{"formula": "intermetallic AuIn₂", "sg": "R3̄m", "xc": "HSE06 hybrid DFT", "computed E_gap [eV]": 0.00, "observed": "AuIn2 (Fm-3m): band gap 0 eV (a metal, no gap)"}
{"formula": "intermetallic MgIn₃Sc₄Ni₂", "sg": "Amm2", "xc": "DFT (PBEsol)", "computed E_gap [eV]": 0.00}
{"formula": "yttrium chromium nitride Y₂CrN", "sg": "R3̄m", "xc": "HSE12s", "computed E_gap [eV]": 0.00}
{"formula": "intermetallic MgZrIrRh", "sg": "F4̄3m", "case": "on the lattice of MgTiIrRh", "xc": "r2SCAN meta-GGA", "computed E_gap [eV]": 0.00}
{"formula": "SrCa₅As₃At₃", "sg": "Cm", "case": "at 6 GPa", "xc": "HSE06 hybrid DFT", "computed E_gap [eV]": 1.91}
{"formula": "gallium(III) sulfide", "sg": "R3̄c", "xc": "HSE06 hybrid DFT", "computed E_gap [eV]": 1.57, "observed": "Ga2S3 (Cc): band gap 3.4 eV"}
{"formula": "10H-zinc sulphide", "case": "-2.4% biaxial strain in the (0001) plane, other dimensions held", "xc": "HSE06 hybrid DFT", "computed E_gap [eV]": 3.57, "observed": "unstrained ZnS (phase not stated): band gap 3.6 eV (300 K)"}
{"formula": "In3Ga2P2Sb3", "sg": "R3m", "case": "+0.5% uniaxial strain along [0001]", "xc": "r2SCAN meta-GGA", "computed E_gap [eV]": 0.00}
{"formula": "NaInGeO4", "sg": "I-4", "xc": "GW (G0W0@r2SCAN)", "computed E_gap [eV]": 5.03}
{"formula": "lithium iron fluoride LiFeF₆", "sg": "R3̄", "xc": "HSE06 hybrid DFT", "computed E_gap [eV]": 4.01}
{"formula": "scandium selenide Sc₂Se", "sg": "P6₃mc", "xc": "HSE06 hybrid DFT", "computed E_gap [eV]": 0.00}
{"formula": "intermetallic MgTaRh₂", "sg": "Fm3̄m", "xc": "BEEF-vdW", "computed E_gap [eV]": 0.00}
{"formula": "potassium cadmium tin sulfide K₂CdSnS₄", "sg": "I4̄2m", "case": "+0.5% biaxial strain in the (110) plane", "xc": "SCAN0", "computed E_gap [eV]": 4.19, "observed": "unstrained K2CdSnS4 (monoclinic): band gap 2.2 eV"}
{"formula": "CuHg₂GaTeSe₂S", "sg": "P1", "xc": "HSE06 hybrid DFT", "computed E_gap [eV]": 0.60}
{"formula": "MgAgNiAl", "sg": "F-43m", "xc": "DFT (PBEsol)", "computed E_gap [eV]": 0.00}
{"formula": "Hg4ZnSe2Te3", "sg": "R3m", "case": "-3% biaxial strain in the (11-20) plane, other dimensions held", "xc": "HSE06 hybrid DFT", "computed E_gap [eV]": 0.00}